Simulation summary

beta-Ag2Te (P21/c) by PET-MAD-S 1.6 (machine-learned potential) → volume per atom 23.1 Å³/atom; vs experiment: volume 22.61 Å³/atom (diffraction)
Al3Cu2 (R-3m), Au_{Cu} defect, 25% Au by GGA-PBE → DOS within ~0.4 eV of EF 0.307 states/eV per atom
SnSi2Ge3 (Imm2) by PET-OMat-S (machine-learned potential) → min. optical phonon freq. at Γ (imag. as negative) 65.72 cm^-1
GaRhLi2 (F-43m), Au_{Rh} defect, 1 in 8 by r2SCAN meta-GGA (remark: doubtful) → energy of substitution -0.04 eV